Calculated properties

[DFT-r2SCAN] Se₈S (C2): average volume per atom = 29.0 A^3/atom
[r2SCAN+D4] AuI (Cmcm): average volume per atom = 34.6 A^3/atom [experiment: AuI (P42/ncm): volume 32.48 Å³/atom (diffraction)]
[DFT-r2SCAN] Hf3ZrO8 (I-42m): average volume per atom = 11.2 A^3/atom
[DFT-PBEsol] Y3AlSi5 (I41md): average volume per atom = 19.1 A^3/atom
[r2SCAN+U] WMoO₆ (R3): average volume per atom = 13.4 A^3/atom
[r2SCAN+rVV10] Ba₂Cu₃ (R3̄m): average volume per atom = 28.3 A^3/atom
[DFT-r2SCAN] Ca₅Zr₂Sb₄ (P4̄m2): average volume per atom = 29.9 A^3/atom
[DFT-r2SCAN] CdP2 (I4122): average volume per atom = 22.4 A^3/atom [experiment: CdP2 (Pna21): volume 23.07 Å³/atom (diffraction)]
[DFT-r2SCAN] Ta₂Zn₃Al₁₄Si (P4/mmm): average volume per atom = 15.6 A^3/atom
[DFT-r2SCAN] AgVO₃ (Fmmm): average volume per atom = 16.1 A^3/atom [experiment: AgVO3 (C2/c): volume 14.08 Å³/atom (diffraction)]
[DFT-r2SCAN] NaPrP₂S₆ (P2₁/c): average volume per atom = 22.9 A^3/atom [experiment: volume 22.27 Å³/atom (298 K, diffraction)]
[DFT-r2SCAN] half-Heusler TiPtGe (F-43m): average volume per atom = 17.5 A^3/atom
[DFT-r2SCAN] LiIr₃O₈ (Cmmm): average volume per atom = 10.4 A^3/atom
[DFT-r2SCAN] Lu₂FeCo₃ (P4₃32): average volume per atom = 15.0 A^3/atom
[DFT-r2SCAN] ScZr2Nb5Cu4 (P4/mmm): average volume per atom = 17.0 A^3/atom
[r2SCAN+rVV10] K2Ge2O3 (R-3m): average volume per atom = 18.0 A^3/atom
[DFT-r2SCAN] Ca2La(O2)2F3 (Cmcm): average volume per atom = 13.4 A^3/atom
[r2SCAN+rVV10] La₂Sc₃S₆ (C2/m): average volume per atom = 22.3 A^3/atom
[DFT-HSE06] Ra3Ti2SnO9 (P-3m1): average volume per atom = 13.5 A^3/atom
[DFT-r2SCAN] Ti₃NbN₄ (Cmmm): average volume per atom = 9.8 A^3/atom
[DFT-PBEsol] TlLa₂VMo₂O₁₂ (C2/c): average volume per atom = 14.4 A^3/atom
[DFT-r2SCAN] BaHf₂N₃ (P3̄m1): average volume per atom = 14.2 A^3/atom
[DFT-r2SCAN] KLi₂Ba₄Fe₂H₁₅ (P3̄m1): average volume per atom = 12.4 A^3/atom
[DFT-r2SCAN] Mo3Re (Pm-3n): average volume per atom = 15.6 A^3/atom
[DFT-r2SCAN] CuAl3SiAs4Te (P1): average volume per atom = 23.0 A^3/atom
[DFT-r2SCAN] Sc₂Mo₃O₁₂ (R3̄c): average volume per atom = 19.1 A^3/atom
[rev-vdW-DF2] CaYC (R3m): average volume per atom = 24.6 A^3/atom
[DFT-r2SCAN] Fe₃GaAsTe₃ (P3̄m1): average volume per atom = 23.2 A^3/atom
[DFT-r2SCAN] Be2SnGeP4 (I-42m): average volume per atom = 18.7 A^3/atom
[DFT-r2SCAN] MgNi₂Ga (P6₃/mmc), treated as non-magnetic: average volume per atom = 13.8 A^3/atom
[DFT-r2SCAN] MgTa₃N₄ (P6₃/mmc): average volume per atom = 10.5 A^3/atom
[DFT-r2SCAN] Y₂TeS₂ (P3̄m1): average volume per atom = 26.6 A^3/atom